Computed values

Within r2SCAN+rVV10, La6B2N7 (C2/m) is found to have a highest plasma frequency of 2.25 eV and a ratio of the highest to the middle plasma frequency of 2.2.
Within r2SCAN+D3, Lu2H2SeI2 (Imm2) is found to have a formation energy of -1.27 eV/atom.
Measurements on NaSnAs (P63mc) find a smallest direct gap of 0.76 eV (powder, diffuse reflectance). Within HSE06, NaSnAs (Pca2_1) is found to have a calculated least direct gap of 0.92 eV.
Zr5Ti (P-62m) was studied in PBEsol, where its mean linear thermal expansion at 300 K in the full quasi-harmonic approximation by PBEsol equals 6.5 10⁻⁶/K and its share of the other modes' expansion at 300 K that stiffening modes cancel, by PBEsol equals 0.0 %.
Within r2SCAN, Li2RuF (R-3m) is found to have a formation energy of -1.43 eV/atom.
SnWO4 (P2/c) was studied in an independent-particle absorption spectrum (r2SCAN, shifted to HSE06's gap), where its birefringence at 589 nm equals 0.271, its refractive index at 589 nm equals 2.32 and its calculated height of the onset of absorption above the band gap equals 0.07 eV.
ScAcO3 (R-3c) was studied in r2SCAN, where its magnetic moment equals 0.00 μB/atom.
Within r2SCAN+rVV10, Pb3In2Se3Cl2 (R3m) is found to have a formation energy of -0.76 eV/atom.
NaLiTa2O4 (R3m) was studied in r2SCAN, where its electronic permittivity equals 7.08, its lowest optical vibration at Γ equals 44 cm⁻¹ and its highest vibration at Γ, with the longitudinal shift equals 704 cm⁻¹.
Hg3GeF6 (R-3) was studied in an independent-particle absorption spectrum (r2SCAN, shifted to HSE06's gap), where its electronic permittivity by independent particles equals 4.19 and its calculated height of the onset of absorption above the band gap equals 0.44 eV.
Within HSE06+D3, HgHSO4 (P-1) is found to have a calculated least direct gap of 4.76 eV, a density of 4.98 g/cm³ and an energy above competing phases of 5 meV/atom.
Within r2SCAN, LiMnB4 (P6/mmm) is found to have a formation energy of -0.24 eV/atom.
Experimentally, Ti2N (I41/amd) has a volume of 12.58 Å³/atom (diffraction). δ′-Ti2N (I41/amd) was studied in PBEsol, where its volume equals 12.3 Å³/atom.
Co2NiP6 (P2_1/c) was studied in r2SCAN, where its calculated band gap equals 0.00 eV.
SrAlSi (P-6m2) was studied in PBEsol, where its resistivity at 300 K of a square wire 8 nm wide equals 52.0 μΩ cm.
Within r2SCAN, Co3Ge4 (I4_122) is found to have a spin polarisation of the current, negative for the minority spin of 99 %, a lowest plasma frequency of any direction of 2.37 eV, a highest plasma frequency of any direction of 2.69 eV, a resistivity times mean free path of 30.1 10⁻¹⁶ Ω m², a resistivity times mean free path, along the best axis of 27.9 10⁻¹⁶ Ω m² and a resistivity times mean free path, along the worst axis of 35.6 10⁻¹⁶ Ω m².
Within r2SCAN+rVV10, LiAgBr2 (P4/mmm) is found to have a formation energy of -1.06 eV/atom.
Within r2SCAN+rVV10, KTlTe2 (P6_3/mmc) is found to have a formation energy of -0.61 eV/atom.
Mn4Se3S (P-43m) was studied in HSE06, where its calculated band gap equals 3.17 eV.
lacroixite (NaAl(PO4)F) was studied in r2SCAN, where its static dielectric constant equals 7.1.
La2H5 (R-3m) was studied in r2SCAN+rVV10, where its highest plasma frequency of any direction equals 2.41 eV and its difference between the highest and the lowest plasma frequency equals 1.15 eV.
TaSeF3 (Imm2) was studied in HSE06, where its calculated least direct gap equals 3.43 eV.
tetragonal NbO(PO4) was studied in r2SCAN, where its density equals 4.01 g/cm³, its energy above competing phases equals -37 meV/atom and its cohesive energy equals 6.12 eV/atom.
Within r2SCAN, LaB5O9 (P2_1/c) is found to have a density of 3.75 g/cm³, an energy above competing phases of -15 meV/atom and a cohesive energy of 6.89 eV/atom.